Calculated properties

PdVO4 (I41md, tetragonal) by hybrid DFT (HSE06) → computed bandgap 1.55 eV
ordered Mg0.75Zn0.25S (P-43m, cubic) by G0W0 with spin-orbit coupling → computed bandgap 4.96 eV
SnH4 (C2/c) by hybrid DFT (HSE06) → computed bandgap 5.98 eV
Ca3Ir2O9 (R-3c) by hybrid DFT (HSE06) → computed bandgap 2.08 eV
ZrW2O8 (C2/c, monoclinic) by hybrid DFT (HSE06) → computed bandgap 4.77 eV; vs observed: ZrW2O8 (P213): band gap 4.0 eV
Cu2CdZn3Ga2S8 (P1, triclinic) by hybrid DFT (HSE06) → computed bandgap 2.50 eV
Ca3Ga2N4 (C2/c, monoclinic) by hybrid DFT (HSE06) → computed bandgap 3.18 eV
MgZrN2 (P3m1) by DD-RSH-CAM with spin-orbit coupling → computed bandgap 3.62 eV